DFT results

[GGA-PBE] trigonal Hg6S3Te2Se (P31m), lattice fixed to that of Cd6S3Te2Se: lowest optical phonon at the zone centre (negative if imaginary) = 16.31 cm⁻¹
[RPBE+D3] zinc-blende GaSb (F-43m), -1% biaxial strain in the (001) plane: volume = 29.3 Å³/atom
[GGA-PBEsol] orthorhombic tantalum(V) oxide (Pmm2): hole mass (harmonic mean over directions) = 1.784 m_e
[GGA-PBEsol] ordered ZrS1.5Se0.5, 2D form (remark: doubtful): hole mass (harmonic mean over directions) = 0.429 m_e
[GGA-PBE] NbGe2 (Fddd): volume = 16.5 Å³/atom
[PET-OMAD-S (machine-learned potential)] 312 MAX phase Ti3C2Ge, -2.4% biaxial strain parallel to (0001): volume = 11.6 Å³/atom
[PET-OMat-S (machine-learned potential)] monoclinic TiTaAl6 (C2/m): shear modulus (Hill average) = 83.35 GPa, Young's modulus (Hill average) = 202.3 GPa, Poisson's ratio (Hill average) = 0.214, longitudinal speed of sound in a polycrystal = 6.703 km/s, transverse speed of sound in a polycrystal = 4.044 km/s, elastic Debye temperature = 529.3 K
[GGA-PBEsol] cubic Hf3AlC (Pm-3m): density of states within about 0.2 eV of the Fermi level = 0.481 states/eV per atom, shear modulus (Hill average) = 82.17 GPa, Young's modulus (Hill average) = 210.4 GPa, elastic constant C11 = 315.0 GPa, elastic constant C12 = 81.54 GPa, elastic constant C44 = 64.76 GPa
[vdW-DF-C09] TaNbW2Te8 (P-6m2): density of states within about 0.4 eV of the Fermi level = 0.444 states/eV per atom
[r²SCAN] orthorhombic molybdenum monoboride, at a pressure of 10 GPa: volume = 10.0 Å³/atom [experiment: MoB (I41/amd) at ambient pressure: volume 10.23 Å³/atom (diffraction)]
[PBE+D3] α-cristobalite silicon(IV) oxide (P4_12_12): calculated band gap = 5.67 eV [experiment: SiO2 (amorphous): band gap 8.9 eV (approximate)]
[r²SCAN] TiNbN2 (P4/mmm): formation energy = -1.56 eV/atom
[WC] monoclinic RuCoPt2Si8 (P2/m), at a pressure of 2.5 GPa: volume = 14.8 Å³/atom
[MACE-MPA-0+D3(BJ) (machine-learned potential)] rhombohedral PbMg2I6 (R3m): shear modulus (Hill average) = 9.14 GPa, Young's modulus (Hill average) = 23.18 GPa, elastic constant C11 = 39.29 GPa, elastic constant C12 = 14.31 GPa, elastic constant C13 = 7.35 GPa, elastic constant C33 = 21.93 GPa
[WC] cubic Co3PbN (Pm-3m): density of states within about 0.2 eV of the Fermi level = 0.953 states/eV per atom, spin polarisation near the Fermi level = -23.33 %, largest spin moment on one atom = 0.930 μB
[DFT-LDA] monoclinic Fe3CoPt8 (P2/m), lattice fixed to that of Fe3CoNi8 (remark: doubtful): density of states within about 0.4 eV of the Fermi level = 1.167 states/eV per atom, spin polarisation near the Fermi level = 3.32 %, largest spin moment on one atom = 1.107 μB
[PBE+U] orthorhombic Eu2Tl2In (Pbam): largest spin moment on one atom = 6.760 μB
[revPBE] monoclinic Al2GaP3 (Cm) (remark: doubtful: it includes the strain energy of another functional's geometry): energy relative to the Imm2 order = -0.307 meV/atom
[PET-MAD-S 1.6 (machine-learned potential)] tetragonal Cs2Pb2Cl3Br3 (P-4m2), +1% biaxial strain parallel to (001): volume = 39.9 Å³/atom
[r²SCAN] orthorhombic Sn2ZrTiO6 (Amm2), -1.5% biaxial strain parallel to (001): lattice constant a = 7.721 Å, lattice constant b = 5.728 Å, lattice constant c = 6.142 Å, density = 5.776 g/cm³, mean distance to the nearest neighbour = 1.958 Å, shortest distance from Sn to its first shell of neighbours = 2.170 Å
[GGA-PBEsol] monoclinic TaNbO5 (P2_1/m), shear strain of +1.5% between the [001] and [010] directions: energy relative to the unstrained cell = 0.199 meV/atom, shear stress = 0.302 GPa
[GGA-PBEsol] monoclinic Hf3Si3N8 (C2): volume = 11.5 Å³/atom
[GGA-PBE] BiIn2SbTe6, 2D form: lattice constant a = 4.335 Å, lattice constant b = 7.475 Å, mean distance to the nearest neighbour = 2.997 Å, height between the outermost atoms = 7.317 Å, shortest distance from Sb to its first shell of neighbours = 2.964 Å, longest distance from Sb to its first shell of neighbours = 3.259 Å
[EAM (force field)] orthorhombic Fe3PtPdNi (Pmm2): lowest optical phonon at the zone centre (negative if imaginary) = 58.23 cm⁻¹